First-principles data

r²SCAN run on Pb4CdTe5 (P-6m2, no. 187) finished: V/N = 41 Å^3/atom
MACE-MPA-0 (machine-learned potential) run on Ni2In3 (P-3m1) finished: V/N = 18 Å^3/atom [measured: volume = 17.65 Å³/atom (diffraction)]
PBEsol run on Ni3AgSb2Bi (Cm, no. 8), +0.75% uniaxial strain along [001] finished: V/N = 18 Å^3/atom
PBEsol+D3(BJ) run on BiAs2Te3 (P-3m1, no. 164) finished: V/N = 28 Å^3/atom
PBEsol run on Hf8NiPd (P4/mmm, no. 123), -1% uniaxial strain along [110] finished: V/N = 19 Å^3/atom
r²SCAN run on In3Al2N3As2 (Cm) finished: V/N = 18 Å^3/atom
PBEsol run on Zr3Pd4Sb2As2 (I-42m, no. 121) finished: V/N = 21 Å^3/atom
MACE-MPA-0 (machine-learned potential) run on TlPbI3 (Cmcm, no. 63) finished: V/N = 44 Å^3/atom [measured: volume = 40.81 Å³/atom (diffraction)]
PET-MAD-S 1.6 (machine-learned potential) run on Zn2SnGeN4 (Pmn21) finished: V/N = 12 Å^3/atom
r²SCAN run on LiNbIrIn (F-43m) finished: V/N = 16 Å^3/atom
PBEsol run on Lu5BiTe4 (Immm, no. 71) finished: V/N = 27 Å^3/atom
r2SCAN+rVV10 run on ScNi2Pt2Au (Imm2) finished: V/N = 15 Å^3/atom
SevenNet-l3i5 (machine-learned potential) run on Ir3Al (I4/mcm, no. 140) finished: V/N = 14 Å^3/atom
LDA run on Pb2CdNSb (P4/mmm, no. 123) finished: V/N = 23 Å^3/atom
HISS run on Hf4B2GeZn (P-6m2) finished: V/N = 17 Å^3/atom
r²SCAN run on RbKZnTe (F-43m, no. 216) finished: V/N = 37 Å^3/atom
r²SCAN run on BaMgAuSi2 (I-4m2, no. 119) finished: V/N = 22 Å^3/atom
WC run on In4SiO8 (C2/m, no. 12), at 4 GPa finished: V/N = 12 Å^3/atom
WC run on cubic perovskite NaNbO3, at 2 GPa finished: V/N = 12 Å^3/atom [measured: NaNbO3 (Pm-3m) at ambient pressure: volume = 12.24 Å³/atom (diffraction)]
r²SCAN run on Rb4BeAsP (R3m, no. 160) finished: V/N = 37 Å^3/atom
HSE06 run on ScSb (P63/mmc, no. 194) finished: V/N = 26 Å^3/atom [measured: ScSb (Fm-3m): volume = 25.14 Å³/atom (diffraction)]
MACE-MPA-0 (machine-learned potential) run on Mo3Co2Cu3 (R32) finished: V/N = 13 Å^3/atom
optB86b-vdW run on alpha-PbO (P4/nmm, no. 129) finished: V/N = 20 Å^3/atom [measured: volume = 19.83 Å³/atom (295 K, diffraction)]
EAM (force field) run on Fe6CoNi5 (P2/m, no. 10), at 6 GPa finished: V/N = 11 Å^3/atom
PBEsol run on Sc2CoIn (P4/mmm, no. 123) finished: V/N = 18 Å^3/atom
rev-vdW-DF2 run on BiAs5Se6Te3 (P3m1, no. 156) finished: V/N = 26 Å^3/atom
r²SCAN run on HfPd3Si5 (Imm2, no. 44) finished: V/N = 17 Å^3/atom
PBEsol run on Ni3AgSn2Sb (Cm), -3% biaxial strain in the (100) plane finished: V/N = 17 Å^3/atom
optB88-vdW run on TiSnTaS6 (P3m1, no. 156), +1% uniaxial strain along [11-20] finished: V/N = 21 Å^3/atom
LDA run on Mg2Nb2Sc (I4/mmm) finished: V/N = 19 Å^3/atom
MS0 run on Pb2GaNbO6 (Fm-3m, no. 225) finished: V/N = 13 Å^3/atom
LDA run on Ti3Ge (Pm-3n, no. 223) finished: V/N = 15 Å^3/atom